Simulation summary

## tetragonal Cd₂ZnSe₃ (#119), under 6 GPa pressure
HSE06 hybrid DFT results
computed minimum direct energy gap: 1.940 eV
observed: Cd2ZnSe3 (alloy, P63mc) at ambient pressure: band gap = 1.99 eV (295 K, photoluminescence)

## monoclinic RbC₂O₂ (#12), fixed CsC₂O₂ cell
DD-RSH-CAM results
computed minimum direct energy gap: 6.361 eV

## delafossite AgAlO2 (R-3m), -1.6% biaxial strain in the (0001) plane
HSE06 hybrid DFT results
computed minimum direct energy gap: 4.166 eV

## ScAl4N5 (I-4m2), -2.25% uniaxial strain along [100], other dimensions held
DFT (PBEsol) results
computed minimum direct energy gap: 2.450 eV
observed: Al0.8Sc0.2N (alloy, P63mc): band gap = 5.0 eV (film, absorption edge from spectroscopic ellipsometry)

## cubic antiperovskite Ca₃SnO, +0.75% (110) biaxial strain
HSE06 hybrid DFT results
computed minimum direct energy gap: 0.381 eV
energy difference ΔE with respect to the unstrained lattice: 1.126 meV/atom
average in-plane normal stress (+ tensile, − compressive): 1.052 GPa

## AuRhS2 (R-3m)
evGW@r2SCAN results
computed minimum direct energy gap: 1.955 eV

## monoclinic SrSe₂ (#15), fixed SrS₂ cell
B3PW91 results
computed minimum direct energy gap: 1.770 eV

## RbLiWO4 (I-4)
HSE06 hybrid DFT results
computed minimum direct energy gap: 6.391 eV